Calculated properties

Crystal & Space group & Case & Theory & Result & experiment \\
\hline
Cr$_4$CoMgO$_8$ & F$\bar{4}$3m & - & r2SCAN+U & E$_{form}$ -2.38 eV per atom & - \\
RuNaO$_2$ & P$\bar{1}$ & treated as non-magnetic & r2SCAN+rVV10 & E$_{form}$ -1.37 eV per atom & - \\
Cd$_3$KCs$_2$As$_3$ & P6$_3$/mcm & - & r2SCAN+rVV10 & E$_{form}$ -0.51 eV per atom & - \\
CuMgAs & Pmmn & - & r2SCAN & average volume per atom 17.2 Å^3/atom & CuMgAs (P4/nmm): volume 16.31 Å³/atom (diffraction) \\
ScNbPd2Sn2 & I-42d & - & HSE06 & calculated band-gap energy 0.89 eV & - \\
IrLaC & P4$_2$/mmc & - & r2SCAN & average volume per atom 19.1 Å^3/atom & - \\
MnNi$_3$Na$_3$O$_8$ & C2/m & - & r2SCAN+U & average volume per atom 10.4 Å^3/atom & - \\
Rb$_2$NiF$_6$ (rubidium hexafluoronickelate(IV)) & Fm$\bar{3}$m & - & r2SCAN+rVV10 & density 4.00 g/cm^3; signed distance to the hull of all other phases (positive above) -113 meV/atom; cohesive energy E$_c$ 3.85 eV per atom & - \\